Simulation summary

HSE06 predicts that LiSrLuN2 in No. 156 has a calculated band gap of 3.33 eV.
r²SCAN+rVV10 gives Cs3Rb2ThP3 in No. 12 a formation energy of -0.67 eV per atom.
In experiments on KCu3S2 (C2/m), the volume is 18.23 Å³/atom (diffraction). r²SCAN gives KCu3S2 in No. 12 a volume of 17.8 Å³ per atom.
r²SCAN+rVV10 predicts that In3P2SBr in No. 31 has a volume of 27.3 Å³ per atom.
optB86b-vdW gives Pt3Bi4Te2 in No. 157 a volume of 26.5 Å³ per atom.
r²SCAN gives KSc2AsTe2 in No. 164 a volume of 27.9 Å³ per atom.
PBEsol gives YBiCu2S4 in No. 156 an electronic permittivity of 13.80, a lowest optical vibration at Γ of 29 cm⁻¹, a highest vibration at Γ, with the longitudinal shift of 350 cm⁻¹ and a frequency of Cu in step with its own copies of 121 cm⁻¹.
r²SCAN+rVV10, for the best-conducting or the mean polarisation gives YGaO in No. 63 an energy of the lowest plasmon for the best-conducting or the mean polarisation of 2.43 eV.
r²SCAN+rVV10 predicts that ThReCN2 in P4/mmm has a volume of 12.3 Å³ per atom.
the Bethe-Salpeter equation (on r²SCAN's bands) gives GaB2F7 in No. 1 a binding energy of the lowest singlet exciton by the Bethe-Salpeter equation of 1.898 eV, a height of the first bright exciton above the lowest singlet of 0.000 meV, a total oscillator strength of the first bright exciton of 5.26 per nm³, a best-polarised oscillator strength of the first bright exciton of 15.8 per nm³ and a height of the lowest singlet exciton above the lowest triplet of 2541.7 meV.
PBEsol gives BaPt2P2 in No. 139 (wavelength: 633, thickness: 10) a chroma C* of 3, a share of sunlight that a flat surface absorbs of 47 %, a transmittance of daylight through a film 10 nm thick of 51 %, a width of the hyperbolic range of photon energy of 0.00 eV and a contrast of the reflectance between polarisations at 633 nm of 12 points.
r²SCAN+rVV10 predicts that BaMnAsF in No. 129 has an electron effective mass of 2.79 electron masses.
r²SCAN gives Y3Bi5O12 in I-43m a density of 7.52 g/cm³, an energy above competing phases of -26 meV/atom and a cohesive energy of 5.17 eV/atom.
HSE06 gives MgInCl3 in No. 63 a calculated band gap of 3.24 eV.
r²SCAN+rVV10 predicts that Ac2BiSbO2 in P-4m2 has a least plasma energy over polarisations of 0.74 eV, a share of sunlight that a flat surface absorbs of 39 %, a plasmonic quality −ε1/ε2 at 633 nm of 3.07, a reflectance at 633 nm of 67 %, a transmittance of daylight through a film 10 nm thick of 80 % and a contrast of the reflectance between polarisations at 633 nm of 68 points.
r²SCAN+rVV10 predicts that Li4Si7O16 in No. 42 has a formation energy of -2.88 eV per atom.
time-dependent LDA gives AmCl3 in P63/m a main peak of electron energy loss by TDDFT of 28.3 eV.
r²SCAN+D4 gives NbCBr in Pmmn a calculated band gap of 0.00 eV.
r²SCAN gives K3Ba2Cu2 in P-6m2 a resistivity at 300 K of a square wire 8 nm wide in r2SCAN of 40.3 μΩ cm.
r²SCAN gives AcTaO4 in Cmc21 an electronic permittivity of 4.53, a lowest optical vibration at Γ of 37 cm⁻¹, a highest vibration at Γ, with the longitudinal shift of 824 cm⁻¹ and a mean frequency of the polar vibrations of 85 cm⁻¹.
DD-r²SCANH gives LiN3 in No. 12 an excess of the least direct gap over the band gap by DD-r2SCANH of 0.52 eV.
r²SCAN+rVV10 gives LiMoS2 in No. 2 a lowest optical vibration at Γ of 162 cm⁻¹ and a highest vibration at Γ, with the longitudinal shift of 452 cm⁻¹.
As measured, Sr2Mg(BO3)2 (C2/m) has a volume of 11.35 Å³/atom (113 K, diffraction). r²SCAN predicts that Sr2Mg(BO3)2 in No. 12 has a volume of 11.3 Å³ per atom.
r²SCAN predicts that PdZr2Se4 in No. 6 has a volume of 23.8 Å³ per atom.
r²SCAN+rVV10 gives AsSI in No. 33 a volume of 29.1 Å³ per atom.
PBEsol predicts that Tc2AlSi2 in I4/mmm has a volume of 13.1 Å³ per atom.
r²SCAN+rVV10 predicts that ZnSe9 in C2 has a density of 5.17 g/cm³, an energy above competing phases of 59 meV/atom and a cohesive energy of 2.71 eV/atom.
r²SCAN+rVV10 predicts that cubic Li3Bi in No. 225 has a volume of 18.6 Å³ per atom.
r²SCAN+rVV10 predicts that MgBe2P2 in P-3m1 (remark: without LO-TO splitting) has a highest zone-center phonon of 531 cm⁻¹.
r²SCAN predicts that RbB5C in P4/nmm has a density of 3.46 g/cm³, an energy above competing phases of -19 meV/atom and a cohesive energy of 5.73 eV/atom.
r²SCAN gives PtGaO2 in No. 166 a volume of 11.2 Å³ per atom.
r²SCAN gives Ruddlesden-Popper SrLa2Al2O7 a calculated band gap of 3.31 eV.